Computed values

At the MACE-MPA-0 (machine-learned potential) level, Mg2O7Zn5 [R3m, No. 160] shows a bulk modulus of 126 GPa. According to PBEsol, a free-standing 2D crystal of S2Zr (biaxial in-plane strain ε = +2%) has an ionization energy of 6.51 eV. According to r²SCAN, As2PPd4SbSr2 [P4mm, No. 99] (under biaxial strain of +0.8% in the (100) plane) has an electronic density of states near the Fermi level (within about 0.2 eV) of 0.415 states/eV per atom, an E(ε) − E(0) of 1.186 meV atom⁻¹ and an avg. in-plane stress (+ = tension) of 1.269 GPa. At the LDA level, N2NbTi [P4/mmm, No. 123] (using the HfTiN2 cell parameters) shows an electronic density of states near the Fermi level (within about 0.2 eV) of 0.467 states/eV per atom and an average Fermi velocity of 7.875 10⁵ m/s. At the PBEsol level, monoclinic ZrO2 [P21/c] (+1.2% uniaxial strain along [100]) shows an E(ε) − E(0) of 0.971 meV atom⁻¹ and a uniaxial stress (+ tensile, − compressive) of 2.521 GPa. According to PBE+U, ScCd2NbO6 [P4/mmm] has a calculated energy gap of 0.00 eV. At the PET-OMat-S (machine-learned potential) level, Cd2STe2Zn [P3m1, No. 156] shows an enthalpy of formation of -0.44 eV atom⁻¹. At the WC level, cubic O3SnSr shows a bulk modulus of 156 GPa. According to PBE, CrFeZnGa [P4mm] has a volume of 13.5 Å^3/atom. At the r²SCAN level, Th2Si [I4/mcm] shows a frequency of the lowest Γ-point optical mode (negative values denote imaginary frequencies) of -62.66 1/cm. According to PBEsol, VWO4 [Pc] (remark: doubtful: it includes the strain energy of another functional's geometry) has an enthalpy of formation of -2.15 eV atom⁻¹. At the PBEsol level, Cd2O3Zn [Immm, No. 71] (remark: doubtful) shows an electronic density of states near the Fermi level (within about 0.2 eV) of 0.030 states/eV per atom. At the MACE-MPA-0 (machine-learned potential) level, AlBi2Ga [P3m1, No. 156] shows a C44 of 15.69 GPa, a Poisson's ratio (Voigt–Reuss–Hill average) of 0.331, a polycrystalline P-wave velocity of 3.221 km/s, a S-wave velocity of the polycrystalline material of 1.619 km/s and a Debye temperature from elastic constants of 168.5 K. At the PBEsol level, GaInO6Zn3 [R3m, No. 160] (under biaxial strain of +2.4% in the (0001) plane) (remark: doubtful: the differences between the cells may be largely numerical noise or rounding) shows a hole effective mass (harmonic mean over directions) of 0.927 m_0. At the PBEsol level, AlPS4 [I-4, No. 82] shows a volume of 22.0 Å^3/atom. In the lab, AlPS4 (P222) shows a volume of 23.99 Å³/atom (diffraction). According to LDA, CoIn3Lu2 [P63/mmc, No. 194] (ferromagnetic) has an electronic density of states near the Fermi level (within about 0.4 eV) of 0.704 states/eV per atom and a maximum spin magnetic moment on a single atom of 0.000 μB.